Simulation summary

When RbGeI3 (P212121) is calculated with r2SCAN+rVV10, the cell volume per atom is 38.2 Å3/atom. Experimentally, RbGeI3 (Pm-3m) has a volume of 43.07 Å³/atom (diffraction).

We ran r2SCAN on NbTc (Pm-3m) and found that its cell volume per atom is 16.0 Å3/atom.

When Tl2Hg3S4 (Ibam) (no spin) is calculated with r2SCAN+rVV10, the cell volume per atom is 25.8 Å3/atom. As measured, Tl2Hg3S4 (C2/c) has a volume of 25.07 Å³/atom (293 K, diffraction).

When TlPb(NO2)3 (P1) is calculated with r2SCAN, the cell volume per atom is 18.4 Å3/atom.

When In3AlP4 (Pm) is calculated with HSE06, the cell volume per atom is 24.3 Å3/atom.

When Na2AuBO4 (P42/m) is calculated with r2SCAN, the cell volume per atom is 11.5 Å3/atom.

When Rb2KP (P63/mmc) is calculated with HSE06, the cell volume per atom is 38.6 Å3/atom.

When Ca2YH7 (Imm2) is calculated with r2SCAN, the cell volume per atom is 11.1 Å3/atom.

We ran PBE on Hf3TiNi2 (Fmm2) and found that its cell volume per atom is 17.3 Å3/atom.

When Cd3GaSb3 (P21) is calculated with r2SCAN+rVV10, the cell volume per atom is 29.6 Å3/atom.

We ran r2SCAN on Ag4MoO5 (I-4) and found that its cell volume per atom is 16.7 Å3/atom.

When Gd3Ir2In3Bi (P-6) is calculated with r2SCAN, the cell volume per atom is 23.5 Å3/atom.

We ran r2SCAN+rVV10 on TlAs (P21/c) and found that its cell volume per atom is 27.8 Å3/atom.

When InOCl (indium oxide chloride) (R-3m) is calculated with HSEsol, the cell volume per atom is 17.9 Å3/atom.

We ran r2SCAN on CoMnFeTaO6 (R3) and found that its cell volume per atom is 10.8 Å3/atom.

When OsPTe (P21/c) is calculated with r2SCAN, the cell volume per atom is 18.8 Å3/atom.